Simulation summary

When KZnN (space group #129) is calculated with r2SCAN+rVV10, the V/N is 15.2 Å³ per atom. When LuNbPd2Sn2 (space group I-42d) is calculated with DFT-r2SCAN, the V/N is 21.3 Å³ per atom. When Ca2PO3N (space group Pnma) is calculated with DFT-r2SCAN, the V/N is 12.3 Å³ per atom. We ran DFT-r2SCAN on Ta3VOs2Ge3 (space group #38) and found that its V/N is 15.3 Å³ per atom. We ran r2SCAN+rVV10 on Mg3MnO4 (space group #31) and found that its V/N is 12.1 Å³ per atom. When KCaAs (space group #194) is calculated with HSEsol, the V/N is 26.4 Å³ per atom. When Tl2BaSnS4 (space group #18) is calculated with r2SCAN+rVV10, the V/N is 28.2 Å³ per atom. When Pb3Nb4O13 (space group #160) is calculated with r2SCAN+rVV10, the V/N is 14.8 Å³ per atom. When BaAuSeF (space group #67) is calculated with r2SCAN+rVV10, the V/N is 23.1 Å³ per atom. We ran DFT-PBE on TiS (space group #194) and found that its V/N is 14.9 Å³ per atom. Experiment gives it a volume of 15.18 Å³/atom (diffraction). When CdI2-type FeI2 is calculated with DFT-PBE, the V/N is 35.4 Å³ per atom. When CaPd3Ga2 (space group Imma) (no spin) is calculated with DFT-r2SCAN, the V/N is 17.7 Å³ per atom. We ran r2SCAN+U on Fe2Mo3O12 (space group #44) and found that its V/N is 15.3 Å³ per atom. When V3(P2O7)F2 (space group #164) is calculated with r2SCAN+U, the V/N is 13.4 Å³ per atom. We ran DFT-r2SCAN on ZrTiNbAs (space group #82) and found that its V/N is 18.2 Å³ per atom. We ran DFT-r2SCAN on Zr3MnOs2 (space group #123) and found that its V/N is 17.9 Å³ per atom.